crystal	space group	case	functional	remark	result	observed
YSc₂In₃N₆	C2/m	-	DFT (PBEsol)	doubtful	mean electron effective mass 0.21 m_e	-
carbon	Ia3̄	(001) surface, 6.7 Å slab, dangling bonds saturated with H	PBE0@PBE	-	ionization energy 4.59 eV	-
WMoS₂Te₂	Pm	2D sheet, 1L nanosheet	PBE+D3(BJ)	-	work function 4.78 eV	-
Hf₃ZrSe₈	C2/m	2D sheet, 1L nanosheet	HSE06@PBE	-	electron affinity 4.63 eV	-
TiRuTe	F4̄3m	(110) surface, 6.4 Å slab	r2SCAN meta-GGA	-	electron affinity 3.80 eV	-
Ba2AlSb	-	(010) film, about 10 Å thick (on the ordered crystal's own axes), with As for the outermost Sb	DFT (PBEsol)	-	density of states within about 0.2 eV of the Fermi level 0.899 states/eV per atom	-
bcc tantalum metal	-	-	DFT (PBEsol)	-	lattice constant a 3.282 Å; density 17.00 g/cm³; mean distance to the nearest neighbour 2.843 Å; mean distance from Ta to its 8 nearest neighbours 2.843 Å	a = 3.303 Å (293 K, X-ray diffraction), density 16.654 g/cm³ (at STP)
HfZrMo₂C₄	C2/m	(010) surface, 6.3 Å slab	DFT (PBE)	-	density of states within about 0.2 eV of the Fermi level 0.524 states/eV per atom	-
Zn₄S₃Se	Cm	-	HSE06@PBE	-	calculated band gap 3.00 eV	-
NiFe	P-6m2	(11-20) surface, 7.4 Å film	r2SCAN+rVV10	-	work function 4.23 eV	-
ScInAl₂O₆	R3	-	revPBE	-	formation energy -2.52 eV/atom	-
MgZnSc₂Al₂O₈	Imm2	-	DFT (PBEsol)	-	mean electron effective mass 0.41 m_e	-
Ti₅CN₄	I4/m	-	DFT (PBE)	-	density of states within about 0.4 eV of the Fermi level 0.387 states/eV per atom	-
GeBi₂Te₄	R3̄m	2D sheet, 1L nanosheet	r2SCAN meta-GGA	-	electron affinity 4.09 eV	-
Hf2CN	R-3m	neutral C-on-N antisite, 28-atom cell	r2SCAN meta-GGA	-	density of states within about 0.4 eV of the Fermi level 0.208 states/eV per atom	-
zinc blende gallium(III) arsenide	F4̄3m	(110) surface, 16.0 Å slab	DFT-LDA	-	ionization energy 5.08 eV	ionisation energy 5.47 eV ((110) face)
CdZn₂Te₃	P3m1	(112̄0) surface, 8.9 Å slab	CHGNet 0.3.0 (machine-learned potential)	-	surface energy 0.07 J/m2	-
RuGa₃	P4₂/mnm	-	DFT-LDA	-	volume 16.9 Å³/atom	volume 17.56 Å³/atom (diffraction)
ZrSSe	P6₃mc	neutral native Zr interstitial (Zrᵢ), 24 atoms/cell	r2SCAN+rVV10	doubtful	density of states within about 0.4 eV of the Fermi level 0.471 states/eV per atom	-
Mg2TaMoO6	R3	-	DFT (PBEsol)	not the ground state	calculated widest gap near the Fermi level 0.588 eV; calculated gap between filled and empty levels 0.588 eV	-
zirconium titanate	I4̄m2	(100) surface, 5.8 Å slab	rigid-ion Morse (force field)	-	surface energy 1.74 J/m2	-
AlB3SbAs3	R3m	-	r2SCAN meta-GGA	doubtful: it includes the strain energy of another functional's geometry	energy of mixing from AlB3Sb4 and AlB3As4 in the P-43m structure 43.54 meV/atom	-
B1 hafnium mononitride	-	(001) surface, 15.9 Å slab	AM05	-	calculated band gap 0.00 eV	bulk HfN (Fm-3m): band gap 0 eV (a metal, no gap)
RbCdHg₃As₃	Pmm2	-	PBEsol+D3(BJ)	-	density of states within about 0.4 eV of the Fermi level 0.375 states/eV per atom	-